K2SiF6 in P-3m1 / DFT-HSE06 / theoretical VBM–CBM gap: 10.01 eV; vs measured: K2SiF6 (Fm-3m): optical gap 9.6 eV (powder, 7.3 K, exciton peak in synchrotron VUV luminescence excitation spectrum)
Tl$_3$Tm in P4/mmm / DFT-r2SCAN / ρ: 11.60 g/cm^3 / Fermi-level density of states: 0.633 per eV per atom
wurtsalt ZrZnN$_2$ / DFT-r2SCAN / DOS effective mass of electrons m$_{de}$: 8.91 m0 / lightest principal electron mass: 0.97 m0 / largest principal value of the conduction-band effective mass tensor: 12.4 m0 / energy separation to the next conduction band at the CBM: 2.25 eV / density of states effective mass of holes m$_{dh}$: 1.22 m0 / m$_h$* along the lightest direction: 0.46 m0
NbS$_2$Cl$_2$ in C2/m / r²SCAN+rVV10 / theoretical E$_P$ at the smallest direct gap: 0.00 eV
Li2CaP2 in I4/mmm / DFT-r2SCAN / highest Γ-point phonon frequency without LO–TO splitting: 444 cm^-1 / lowest optical phonon frequency: 123 cm^-1 / root-mean-square vibrational frequency: 293 cm^-1
Mg$_2$Ca$_4$N$_3$ in P$\bar{3}$m1 / DFT-r2SCAN / ρ: 2.39 g/cm^3 / formation energy ΔE$_{cp}$ relative to the most competing phases: 73 meV/atom / cohesive energy (E$_{coh}$): 3.70 eV/atom / Fermi-level density of states: 0.23 per eV per atom
Pd$_2$Cs$_3$Ge$_2$Br in Cmcm / r²SCAN+rVV10 / enthalpy of formation: -0.70 eV/atom
AlTi$_2$ScC in P4/mbm / linear response in r²SCAN / dimensionless e-ph coupling constant: 0.35
RbCsSe in P4/nmm / DFT-HSE06 / theoretical VBM–CBM gap: 2.77 eV
MnHg$_2$MgTe$_4$ in I$\bar{4}$2m / r²SCAN+rVV10 / enthalpy of formation: -0.46 eV/atom
AlNaSi$_2$C$_3$ in P6$_3$/mmc / DFT-HSE06 / theoretical minimum vertical gap between the valence and conduction bands: 3.67 eV
Pb$_2$CaF$_6$ in P$\bar{3}$m1 / DFT-HSE06 / theoretical minimum vertical gap between the valence and conduction bands: 6.15 eV
Tb$_3$ONSe$_2$ in C2/m / DFT-r2SCAN / phonon thermal conductivity κ$_{ph}$ in the direction where it is highest, from the Boltzmann equation with r2SCAN at 300 K: 6.64 W/m·K / MFP below which phonons contribute 50% of κ$_{lat}$ at 300 K (r²SCAN, BTE): 31.2 nm / isotopically pure average lattice thermal conductivity at 300 K (r2SCAN, BTE): 4.55 W/m·K / relative weight of four-phonon processes in the scattering of heat-conducting phonons at 300 K (r2SCAN Boltzmann transport): 11 %
Na2CdSnS4 in Pc / DFT-r2SCAN / ε$_s$: 6.9
ZnAgTlTe$_2$ in I$\bar{4}$m2 / r²SCAN+rVV10 / V/N: 27.7 Å^3/atom
Ag$_3$TiSc$_2$C$_2$ in R$\bar{3}$m / DFT-r2SCAN / magnetic moment per atom: 0.00 μB per atom
Li$_3$As in P6$_3$/mmc / DFT-r2SCAN / DOS effective mass of electrons m$_{de}$: 0.49 m0 / lightest principal electron mass: 0.24 m0 / largest principal value of the conduction-band effective mass tensor: 0.36 m0 / energy separation to the next conduction band at the CBM: 4.57 eV / density of states effective mass of holes m$_{dh}$: 1.78 m0 / m$_h$* along the lightest direction: 0.74 m0
ThBC in Cmcm / r²SCAN+rVV10, from the Fermi surface / average plasma frequency: 4.15 eV
BiInLi$_2$ in Fm$\bar{3}$m / r²SCAN+rVV10 / planar-surface α$_s$: 20 % / −Re(ε)/Im(ε) at a wavelength of 800 nm: 0.93 / E$_p$,mid/E$_p$,max of the three principal plasma energies: 1
CuCsS in Cmcm, element: Cu / PET-OMAD, harmonic (on a structure that the potential relaxed and DFT didn't) / MLIP-predicted lowest ω$_{opt}$(Γ) (< 0 if imaginary): 34 cm^-1 / ω$_{max}$(Γ) (MLIP, no LO-TO splitting): 426 cm^-1 / lowest vibrational wavenumber among modes that double the unit cell (machine-learned force field, negative when imaginary): 19 cm^-1 / frequency of the most unstable phonon mode with a machine-learned interatomic potential (negative, or 0 if all modes are stable): 0 cm^-1 / phonon ω$_{max}$ (MLIP): 434 cm^-1 / average vibrational frequency calculated with a machine-learned force field: 135 cm^-1
Ca$_2$Rb$_3$Cl$_7$ in I4/mmm / r²SCAN, of the electrons alone, at long wavelengths / double refraction: 0.000 / real part of the refractive index: 1.567
Hg$_2$NaKF$_6$ in R3 / DFT-HSE06 / theoretical minimum vertical gap between the valence and conduction bands: 3.13 eV
Cu2ZnI4 in I-42m / DFT-r2SCAN / r2SCAN starting-point direct band gap: 2.18 eV; vs measured: Cu2ZnI4 (I-42m): band gap 3.1 eV (film, optical absorption)
RbOH in P4/nmm / DFT-r2SCAN / V/N: 15.8 Å^3/atom
NbRbO$_2$Cl$_2$ in P2$_1$/m / r²SCAN+rVV10 / ρ: 3.69 g/cm^3 / formation energy ΔE$_{cp}$ relative to the most competing phases: 69 meV/atom / cohesive energy (E$_{coh}$): 5.07 eV/atom
CuLi in R$\bar{3}$m / optB86b-vdW / enthalpy of formation: 0.00 eV/atom
RhThP in I4$_1$md / DFT-r2SCAN / theoretical VBM–CBM gap: 0.00 eV
PtCs$_2$F$_6$ in P$\bar{3}$m1 / DFT-r2SCAN / ρ: 5.67 g/cm^3 / formation energy ΔE$_{cp}$ relative to the most competing phases: -70 meV/atom / cohesive energy (E$_{coh}$): 3.77 eV/atom
LaLi$_3$ in Cmcm / DFT-r2SCAN / ρ: 2.57 g/cm^3 / formation energy ΔE$_{cp}$ relative to the most competing phases: 87 meV/atom / cohesive energy (E$_{coh}$): 2.08 eV/atom / Fermi-level density of states: 0.74 per eV per atom
Mo$_3$ZnS$_4$ in P1 / evGW0 from PBE / lowest direct quasiparticle bandgap at the evGW₀ level: 1.53 eV
Zr3S4 in Pm-3m / r²SCAN+rVV10 / theoretical VBM–CBM gap: 0.00 eV
GaLuLa$_6$ in Fm$\bar{3}$m / PBEsol, quasi-harmonic to first order / orientationally averaged linear TEC α at T = 300 K (GGA-PBEsol): 15.4 ppm/°C / mean linear CTE (300–1000 K, PBEsol): 16.1 ppm/°C / thermodynamic Gruneisen parameter γ$_{th}$ from PBEsol at T = 300 K: 1.21 / PBEsol thermal pressure coefficient at 300 K: 1.69 MPa/K